crystal	symmetry	system	theory	remark	atomic volume [Å³ per atom]	measured
15R-zinc sulfide	-	uniaxial strain ε = -2.4% along [112̄0]	PET-OMat-S (machine-learned potential)	-	20.0	unstrained ZnS (15-layer polytype, R3m): volume 19.85 Å³/atom (diffraction)
hexagonal NiSe	P63/mmc	-	rSCAN	-	15.1	volume 15.55 Å³/atom (diffraction)
GeSi4	R-3m	+1.5% uniaxial strain along [1-100]	optB88-vdW	-	21.2	-
rutile titanium dioxide	-	-	GFN1-xTB (tight binding)	-	9.3	volume 10.39 Å³/atom (300 K, diffraction)
Hf2ZrSiO8	R3m	-	GGA-PBE	-	10.4	-
tetragonal Mn₃Ga	-	uniaxial strain ε = +2% along [100]	GGA-PBEsol	-	12.1	-
K₄NiAu₆Pb₂	R3̄m	-	GGA-PBE	-	31.2	-
CrNbSe₄	P6̄m2	-	rev-vdW-DF2	doubtful	19.9	-